Calculated properties

Task: estimate the LDA result for Co$_{2}$PCl (space group R3m, rhombohedral) (remark: doubtful: it relaxed to a cell whose proportions differ from the given one's by over 8%).
Answer: magnetization M 0.30 μB/atom

Task: estimate the vdW-DF-cx result for RhCu$_{2}$ (space group P$\bar{3}$m1, trigonal).
Answer: enthalpy of formation 0.05 eV per atom

Q: What does PBEsol give for CuO (space group P42/mmc) (remark: without LO-TO splitting)?
A: The highest-frequency Γ mode without LO–TO splitting is 548 1/cm.
Experimentally, CuO (monoclinic tenorite, C2/c) has a highest zone-centre phonon of 633.5 cm⁻¹ (powder, in situ Raman).

Q: What does PBEsol give for Si2CGe (space group P3m1) (+4.5% shear strain between [11-20] and [1-100])?
A: The DOS near E$_{F}$ (about ±0.4 eV) is 0.187 states/eV per atom.

Q: What does PBEsol give for Na2MgSn (space group P63/mmc)?
A: The D$_{calc}$ is 2.887 g/cc, the mean NN distance is 3.091 Å, the lattice parameter a is 5.021 Å, the lattice parameter c is 9.956 Å and the mean distance between the magnesium site and the 3 closest atoms is 2.899 Å.
When Na2MgSn (P63/mmc) is measured, a = 5.049, c = 10.095 Å (293 K, diffraction).

Task: estimate the PBE result for Li2TaNbO6 (space group R3) (+0.75% biaxial strain in the (0001) plane) (remark: doubtful).
Answer: CBM effective mass 1.40 m₀

Q: What does LDA give for HfZrO$_{4}$ (space group P$\bar{4}$m2, tetragonal) (ε$_{biax}$ = -0.75% in the (001) plane)?
A: The lattice parameter a is 3.518 Å, the lattice parameter c is 5.112 Å, the D$_{calc}$ is 8.758 g/cc, the mean NN distance is 2.056 Å, the shortest Hf–X distance (X in the first shell) is 2.050 Å and the largest Hf–ligand distance in the first coordination shell is 2.299 Å.

Task: estimate the SevenNet-l3i5 (machine-learned potential) result for CoIrCuAl (space group I-4m2).
Answer: stiffness matrix element C44 73.42 GPa and polycrystalline Poisson's ratio ν (Hill average) 0.401

Task: estimate the PBE result for SnSi$_{3}$ (space group R3m, rhombohedral).
Answer: D$_{calc}$ 3.514 g/cc, mean NN distance 2.430 Å, lattice parameter a 4.071 Å, lattice parameter c 20.04 Å and mean distance between the tin site and the 4 closest atoms 2.567 Å

Task: estimate the PBE result for Zn$_{3}$S$_{2}$Te (space group P3m1, trigonal).
Answer: CBM effective mass 0.13 m₀

Task: estimate the PBE result for LaLi$_{2}$Al$_{3}$ (space group P6/mmm, hexagonal) (remark: doubtful: it includes the strain energy of another functional's geometry).
Answer: enthalpy of formation -0.31 eV per atom

Task: estimate the r2SCAN result for TiVGe$_{2}$Si$_{2}$ (space group F222, orthorhombic).
Answer: DOS near E$_{F}$ (about ±0.2 eV) 0.338 states/eV per atom